- Na$_2$Li$_2$Zn$_2$Se$_3$S in Cm: r2SCAN mean clamped-ion dielectric constant 4.832, directionally averaged long-wavelength refractive index 2.198
- wurtzite-derived Zn$_2$SbN$_3$: r2SCAN (remark: doubtful) mean clamped-ion dielectric constant 7.391, directionally averaged long-wavelength refractive index 2.719
- Ruddlesden–Popper K$_2$SrTa$_2$O$_7$, at p = 6 GPa: AK13 mean clamped-ion dielectric constant 3.738, directionally averaged long-wavelength refractive index 1.933, Δn (n$_e$ − n$_o$) -0.108
- Ba2O8I3Br in C2: SOGGA (remark: doubtful) mean clamped-ion dielectric constant 4.152, directionally averaged long-wavelength refractive index 2.038
- Zn$_4$S$_3$Se in P$\bar{4}$m2: PBEsol (remark: doubtful: two programs disagree under PBEsol) mean clamped-ion dielectric constant 6.414, directionally averaged long-wavelength refractive index 2.533, Δn (n$_e$ − n$_o$) -0.006
- RbLiGeF$_6$ in P312: LDA mean clamped-ion dielectric constant 1.928, directionally averaged long-wavelength refractive index 1.388, Δn (n$_e$ − n$_o$) -0.002
- BaBiBS$_4$ in C2/m: PBEsol mean clamped-ion dielectric constant 7.523, directionally averaged long-wavelength refractive index 2.743
- ScTlSnBr6 in P312, +1.5% uniaxial strain along [1-100]: PBEsol mean clamped-ion dielectric constant 4.693, directionally averaged long-wavelength refractive index 2.166
- Mg$_2$SnSiN$_4$ in I$\bar{4}$2m: LDA mean clamped-ion dielectric constant 5.309, directionally averaged long-wavelength refractive index 2.304, Δn (n$_e$ − n$_o$) -0.189
- Ga$_2$S$_2$Te in I4$_1$md: r2SCAN mean clamped-ion dielectric constant 5.832, directionally averaged long-wavelength refractive index 2.415, Δn (n$_e$ − n$_o$) -0.082
- IrSiSe in P2$_1$/c: PBEsol (remark: doubtful) mean clamped-ion dielectric constant 16.72, Tr(κ$_L$)/3 at 300 K 28.31 W/m-K, average lattice thermal conductivity of the isotopically pure crystal at 300 K 29.02 W/m-K, directionally averaged long-wavelength refractive index 4.089
- Ba3SrGe2Se8 in Pm: PBEsol mean clamped-ion dielectric constant 6.437, directionally averaged long-wavelength refractive index 2.537
- CsRbHfBr$_6$ in I$\bar{4}$: PBEsol mean clamped-ion dielectric constant 3.533, directionally averaged long-wavelength refractive index 1.880, Δn (n$_e$ − n$_o$) -0.001
- Mg2Si2P3Sb in C2, on the lattice of Mg2Si2P3As: r2SCAN (remark: doubtful) mean clamped-ion dielectric constant 8.779, directionally averaged long-wavelength refractive index 2.963
- MgAu$_2$Se$_4$ in I4$_1$/a: r2SCAN+D3(BJ) (remark: doubtful) mean clamped-ion dielectric constant 14.93, directionally averaged long-wavelength refractive index 3.863
- zinc-blende BeSe in F-43m, -0.5% biaxial strain in the (001) plane: r2SCAN mean clamped-ion dielectric constant 5.578, directionally averaged long-wavelength refractive index 2.362, Δn (n$_e$ − n$_o$) 0.007; vs expt.: unstrained BeSe (F-43m): electronic permittivity 6.1